Simulation summary

When BaPbZr2O6 in Amm2, orthorhombic is calculated with DFT-LDA (remark: doubtful), the harmonic mean of the directional hole effective masses is 1.614 m0. We ran DFT (PBE) on CdHgSSe in P3m1, trigonal (+2% (0001) biaxial strain) and found that its volume is 29 Å³ per atom. When Sc5Al2N7 in R-3m, rhombohedral is calculated with DFT (PBE), the volume is 11 Å³ per atom. We ran MACE-MPA-0+D3(BJ) (machine-learned potential) on SiO2 in Cmce, orthorhombic and found that its volume is 17 Å³ per atom. As measured, SiO2 (P3221) has a volume of 13.03 Å³/atom (diffraction). We ran PET-OMat-S (machine-learned potential) on CuPt-type GaAs0.5Sb0.5 and found that its volume is 27 Å³ per atom. When ordered NaIn0.5Al0.5 in F-43m, cubic is calculated with DFT (PBEsol), the volume is 22 Å³ per atom. When In4PAs2Sb in Pmm2 is calculated with GFN1-xTB (tight binding), the minimum optical phonon frequency ω_min at the Γ point (imaginary modes negative) is -29.62 cm-1. We ran DFT (PBE) on WO2 in P21/c, monoclinic and found that its volume is 10 Å³ per atom. Experimentally, WO2 (P21/c) has a volume of 11.09 Å³/atom (diffraction). When cinnabar-type HgSe in P3221, trigonal (+0.5% (0001) biaxial strain) is calculated with PBE+D3(BJ), the a-axis length is 4.306 Å, the cell parameter along the c axis is 9.743 Å, the ρ is 8.904 g cm⁻³, the average nearest-neighbour interatomic distance is 2.562 Å, the smallest first-neighbour distance of selenium is 2.562 Å and the longest Se–neighbour distance in the first coordination sphere is 2.562 Å. Measurements on unstrained HgSe (tiemannite, F-43m) find a density of 8.266 g/cm³. When Sc2ZnGeO6 in P-6m2 is calculated with RPBE (remark: doubtful: it includes the strain energy of another functional's geometry), the E_f is -2.3 eV/atom. When AlB5N5Sb in Cm, monoclinic is calculated with PET-OMat-S+D3(BJ) (machine-learned potential), the minimum optical phonon frequency ω_min at the Γ point (imaginary modes negative) is 52.72 cm-1. We ran rev-vdW-DF2 on ordered GeS0.25Se0.75 in Pm, monoclinic (-1.6% (001) biaxial strain) and found that its effective mass of electrons is 0.24 m0. We ran DFT (r2SCAN) on 1T-TiS2 (+2% biaxial strain parallel to (0001), zero out-of-plane strain) and found that its theoretical E_g (direct) is 0.691 eV. When GeSi2N4 in Pm, monoclinic (-2.25% (010) biaxial strain) is calculated with GFN1-xTB (tight binding), the volume is 11 Å³ per atom. When RuNbO4 in Cmmm (+2% biaxial strain in the (001) plane) is calculated with DFT (PBEsol), the density of states within about 0.2 eV of the Fermi energy is 0.574 states/eV per atom, the spin polarization ratio near the Fermi energy is -38.90 %, the largest on-site spin moment is 0.559 μ_B, the E_strained − E_unstrained is 1.217 meV per atom and the average in-plane stress (σ_xx + σ_yy)/2 (tensile > 0) is 1.433 GPa. We ran DFT (PBE) on phi-AgIn2 in I4/mcm, tetragonal (remark: doubtful: the k-mesh, or the interpolation on it, may be too coarse) and found that its density of states within about 0.2 eV of the Fermi energy is 0.416 states/eV per atom. We ran Stillinger-Weber (force field) on ordered Cd0.75Zn0.25S in P-43m, cubic (-0.5% (001) biaxial strain) and found that its volume is 23 Å³ per atom. We ran DFT-LDA on SnGeSi2O8 in C2, monoclinic (remark: doubtful: it relaxed to a cell whose proportions differ from the given one's by over 8%) and found that its effective mass of electrons is 0.52 m0. We ran DFT (PBE) on TiYAl2O6 in R32 (remark: doubtful: it includes the strain energy of another functional's geometry) and found that its E_f is -2.9 eV/atom. We ran PET-OMAD-S (machine-learned potential) on Mg6WSO12 in R-3, rhombohedral and found that its bulk modulus B_0 is 147 GPa. When SnGe2Si3N8 in Pm, monoclinic (+1% strain applied along the [010] axis) is calculated with DFT (PBE), the theoretical band gap is 2.3 eV. We ran r²SCAN+rVV10 on Ca2SnPbO6 in Fm-3m, cubic and found that its effective mass of electrons is 0.16 m0. When TiNbI8 in C2 is calculated with MACE-MPA-0+D3(BJ) (machine-learned potential), the minimum optical phonon frequency ω_min at the Γ point (imaginary modes negative) is 27.85 cm-1. When Ca2BiNbO6 in Amm2, orthorhombic is calculated with DFT (PBE), the volume is 22 Å³ per atom.